zircon-type gadolinium orthovanadate by DFT (PBE) -> unit-cell parameter a 7.280 Å, lattice constant c 6.378 Å, theoretical density 5.349 g/cm3, average distance from each atom to its closest neighbor 1.831 Å, shortest center-to-vertex distance in the O coordination polyhedron 1.724 Å, longest O bond length in the first coordination shell 1.724 Å; vs measured: a = 7.211, c = 6.35 Å (zircon type, X-ray diffraction), density = 5.48 g/cm³ (zircon, single crystal)
monoclinic V2O3F [C2/m] by r2SCAN meta-GGA -> net magnetization 0.50 μ_B/atom
monoclinic Ge3SiO8 [C2/m] by LAK -> harmonic average of the effective mass of holes over crystal directions 1.325 m0
rhombohedral TaNb2WC4 [R3m] by DFT (PBE) -> V/N 11.1 Å^3/atom
orthorhombic GeSc2SeTe3 [Imm2] by PET-OMAD-S (machine-learned potential) (remark: without LO-TO splitting) -> highest-frequency Γ mode without LO–TO splitting 223 cm^-1
trigonal InGa2P2As [P3m1], 4 GPa by DFT (PBEsol) -> lowest optical phonon frequency at Γ (imaginary shown as negative) 39.66 cm^-1
orthorhombic CuIn2 [Amm2], 1 GPa by DFT (PBEsol) -> longest In bond length in the first coordination shell 3.287 Å, ΔV/V0 -1.724 %
hexagonal LiCo6P4 [P-6m2], (10-10) biaxial strain, ε = +4.5% by DFT (PBEsol) -> DOS within ~0.4 eV of EF 0.669 states/eV per atom
trigonal SnSiSSe3 [P3m1] by PBE+D3(BJ) -> harmonic average of the effective mass of holes over crystal directions 0.547 m0
orthorhombic K2MnPI [Ima2], biaxially strained by +3% in the (100) plane, cell otherwise fixed by DFT (PBE) (remark: not the ground state) -> largest single-site spin moment (m_max) 3.985 μ_B, strain energy 6.923 meV per atom, average in-plane stress (σxx + σyy)/2 (tensile > 0) 0.981 GPa
La4Y2O9 [C2/m], -1.5% biaxial strain in the (001) plane by r2SCAN meta-GGA -> electron band mass 1.23 m0
trigonal Cu2InGaO4 [P-3m1], uniaxial strain ∥ [1-100]: -2.4% by DFT (PBEsol) -> average lateral strain 0.671 %
cubic Zn4VN4 [P-43m], 10 GPa by DFT (PBEsol) -> V/N 10.9 Å^3/atom
trigonal RbAu3Se2 [P-3m1], (0001) biaxial strain, ε = +1.2% by DFT (PBEsol) -> unit-cell parameter a 6.085 Å, lattice constant c 5.267 Å, theoretical density 8.203 g/cm3, average distance from each atom to its closest neighbor 2.650 Å, shortest center-to-vertex distance in the Se coordination polyhedron 2.454 Å, longest Se bond length in the first coordination shell 2.454 Å; vs measured: unstrained RbAu3Se2 (P-3m1): a = 6.112, c = 5.224 Å (diffraction)
tetragonal PbBi2Te4 [I-4m2], 3 GPa by DFT (PBEsol) -> V/N 32.8 Å^3/atom
GeSiO4 [Cmmm] by DFT (PBE) -> G_Hill 157.2 GPa, VRH Young's modulus 386.1 GPa